At the DFT-HSE06 level, Ba13Nb14O42 in P-1 shows an atomic volume of 14 Å³ per atom.

At the r2SCAN+D4 level, Si2SeS in Pmc21 shows an atomic volume of 21 Å³ per atom.

At the r2SCAN+rVV10 level, orthorhombic Hg<sub>4</sub>Se<sub>3</sub>S in Pmn2<sub>1</sub>, orthorhombic shows an atomic volume of 28 Å³ per atom.

According to DFT-PBEsol, B2 AuCd has an atomic volume of 18 Å³ per atom. As measured, it has a volume of 18.30 Å³/atom (diffraction).

At the r2SCAN+rVV10 level, cubic MgHg<sub>12</sub> in Im-3, cubic shows an atomic volume of 24 Å³ per atom.

According to DFT-r2SCAN, tetragonal La<sub>2</sub>InO<sub>2</sub> in I4/mmm, tetragonal has an atomic volume of 24 Å³ per atom.

At the r2SCAN+rVV10 level, cubic Ba<sub>2</sub>Sr<sub>6</sub>Ni in Fm-3m, cubic shows an atomic volume of 51 Å³ per atom.

At the r2SCAN+rVV10 level, orthorhombic Zn<sub>2</sub>BeO<sub>3</sub> in Cmc2<sub>1</sub>, orthorhombic shows an atomic volume of 10 Å³ per atom.

At the revTPSS level, tetragonal MgZr<sub>2</sub>Cu in P4/mmm, tetragonal shows an atomic volume of 19 Å³ per atom.

At the r2SCAN+rVV10 level, La2NiP in Cmcm shows an atomic volume of 26 Å³ per atom.

At the r2SCAN+rVV10 level, tetragonal SrO<sub>2</sub> (strontium dioxide) in I4/mmm, tetragonal shows an atomic volume of 14 Å³ per atom. In the lab, it shows a volume of 13.76 Å³/atom (diffraction).

According to DFT-r2SCAN, ZnGeF6 in R-3 has an atomic volume of 12 Å³ per atom.

At the DFT-r2SCAN level, Ti2PtSi2 in P4/mbm shows an atomic volume of 15 Å³ per atom.

At the r2SCAN+rVV10 level, orthorhombic K<sub>2</sub>Pt<sub>2</sub>Sn in Immm, orthorhombic shows an atomic volume of 26 Å³ per atom.

At the DFT-r2SCAN level, tetragonal LaZrSb in P4/nmm, tetragonal shows an atomic volume of 28 Å³ per atom.

According to DFT-r2SCAN, hexagonal tungsten bronze-type aluminum trifluoride has an atomic volume of 12 Å³ per atom. When it is measured, the volume is 12.36 Å³/atom (diffraction).